Calculated properties

At the r2SCAN level, MgZnHfSiO₆ (R3, rhombohedral) shows a calculated smallest direct gap of 4.723 eV.

At the HSE06@PBE level, ilmenite-type sodium bismuthate(V) (under an applied pressure of 1.5 GPa) shows a calculated smallest direct gap of 2.592 eV.

At the GW (G₀W₀@PBEsol) level, layered LCO (R3̄m, rhombohedral) (+4.5% [0001] uniaxial strain) shows a calculated smallest direct gap of 1.876 eV.

According to GW (G₀W₀@PBEsol), Sb₂SeTe₂ (R3m, rhombohedral) has a calculated smallest direct gap of 0.210 eV. Experiment gives Sb2SeTe2 (alloy, R-3m) a band gap of 0.38 eV (4.2 K, infrared transmission).

According to GFN1-xTB (tight binding), SnSi3Ge4 (R3m) (remark: doubtful: the gap is so narrow that the bands may be crossed or inverted) has a calculated smallest direct gap of 0.629 eV.

At the HSE06 level, marcasite-type osmium diphosphide (+1% [100] uniaxial strain) shows a calculated smallest direct gap of 1.853 eV.

According to PBE, KInTi₂O₆ (I4̄2m, tetragonal) (under an applied pressure of 4 GPa) has a calculated smallest direct gap of 1.818 eV.

At the GW (G₀W₀@PBE) level, InGa2N3 (Imm2) shows a calculated smallest direct gap of 1.174 eV.